tetragonal YCuAs2 in P4/nmm, no. 129, neutral Y vacancy, 32 atoms per supercell, pure elements as reference | MACE-MPA-0 (machine-learned potential) | formation energy E_f 4.13 eV
gamma-Si3N4 | HSE06@PBE | computed bandgap 4.66 eV; vs experiment: band gap = 5.05 eV (γ, spinel)
orthorhombic TaWSi4 in Cmmm, no. 65, neutral Si vacancy (next to 5 Si, 3 Ta and 2 W), periodic cell with 36 atoms | r²SCAN | mean radial displacement of the defect's first coordination shell (positive outward) 0.007 Å | maximum host-atom displacement 0.086 Å
Pt | PBE | a-axis lattice constant 3.967 Å | crystallographic density D_x 20.75 g/cm^3 | mean distance to the closest neighbouring atom 2.805 Å | mean interatomic distance between platinum and its 12 nearest neighbouring atoms 2.805 Å; vs experiment: a = 3.92 Å (fcc), density = 21.4 g/cm³ (fcc, 293 K)
InGaAsSb in P3m1, (11-20) surface, 6.6 Å film | PBE | γ_surf 0.29 J/m2
trigonal In2PSb in P3m1, no. 156, (11-20) slab, thickness t = 8.9 Å | PBE | γ_surf 0.29 J/m2
orthorhombic TaNbW2Mo2 in Amm2, no. 38 | SevenNet-0 (machine-learned potential) | B_0 237 GPa
cubic RuCoZnGe in F-43m, no. 216, (110) slab, thickness t = 8.2 Å | PBEsol | γ_surf 1.83 J/m2